Crystal; Space group; System; Functional; Remark; Highest-frequency Γ mode without LO–TO splitting [cm-1]; lab value
Cu3Au-type Pt3In; -; -; LDA; without LO-TO splitting; 192; -
ZrBiSe; Immm; on the lattice of ZrSbSe; r2SCAN; without LO-TO splitting; 233; -
RaNiBr6; R-3m; -; HSE06; without LO-TO splitting; 284; -
rhombohedral InGa5AlAs7; No. 160; -; PET-OMat-S (machine-learned potential); without LO-TO splitting; 354; -
tetragonal LaCuAu2; No. 139; -; HSE06; without LO-TO splitting; 133; -
SrAg2Zn2; I4/mmm; -; HSE06; "doubtful: it relaxed to a cell whose proportions differ from the given one's by over 8%; without LO-TO splitting"; 160; -
tetragonal Cu2GaSi; No. 123; -; PBEsol; without LO-TO splitting; 251; -
CsNa2TlCl4; P2/m; -; PET-OMat-S (machine-learned potential); without LO-TO splitting; 162; -
orthorhombic GeSnO4; No. 65; -; r2SCAN; without LO-TO splitting; 808; -
MgRuGa; Pmmm; +1.6% biaxial strain in the (100) plane; HSE06; without LO-TO splitting; 297; -
orthorhombic Hf2Sn; No. 65; (100) biaxial strain, ε = +1%; HSE06; without LO-TO splitting; 173; -
rhombohedral CdIn2SiO6; No. 148; -; HSE06; without LO-TO splitting; 746; -
rhombohedral Zn3InGaO6; No. 160; -; PBEsol; without LO-TO splitting; 617; -
rhombohedral MgCdZn3Te5; No. 160; -; SevenNet-0 (machine-learned potential); without LO-TO splitting; 264; -
cubic SrTiO3; Pm-3m; -; r2SCAN; without LO-TO splitting; 535; highest zone-centre phonon = 546 cm⁻¹ (cubic perovskite, earlier experimental reports)
tetragonal Sc2O; No. 129; -; HSE06; without LO-TO splitting; 396; -
cubic TiCuCoAl; No. 216; -; PET-OMat-S (machine-learned potential); without LO-TO splitting; 309; -
tetragonal MoCrN; No. 129; -; PBEsol; without LO-TO splitting; 576; -
hexagonal KInSi; No. 187; -; r2SCAN; without LO-TO splitting; 328; -
trigonal SrRuTeO6; No. 149; at 5 gigapascals; PBEsol; without LO-TO splitting; 682; -
rhombohedral Hg5Se2Te3; No. 160; uniaxial strain ∥ [1-100]: +0.75%; SevenNet-l3i5 (machine-learned potential); without LO-TO splitting; 156; -
Fr2CdH4; I4/mmm; on the lattice of Fr2MgH4; PBEsol; without LO-TO splitting; 1063; -
TaAl2; Cmmm; -; HSE06; without LO-TO splitting; 381; -
monoclinic CsAlS2; No. 15; uniaxial strain ∥ [010]: +1.6%; r2SCAN; without LO-TO splitting; 525; -
monoclinic WAlO4; No. 12; -; PBEsol; without LO-TO splitting; 874; -
orthorhombic Ti4Bi2Sb5As; No. 38; -; PBEsol; without LO-TO splitting; 281; -
trigonal ScAgTe2; No. 156; -; PBEsol; without LO-TO splitting; 220; -
Cd6S3SeTe2; P3m1; -; r2SCAN; without LO-TO splitting; 287; -
trigonal Mg2Cd4S3Se3; No. 156; -; r2SCAN; without LO-TO splitting; 367; -
rhombohedral CuAu2In4; No. 166; -; PET-OMat-S (machine-learned potential); without LO-TO splitting; 197; -
TaNbPd2; P4mm; -; PET-MAD-S 1.6 (machine-learned potential); without LO-TO splitting; 221; -
trigonal MgCd3S3Se; No. 156; -; HSE06; without LO-TO splitting; 324; -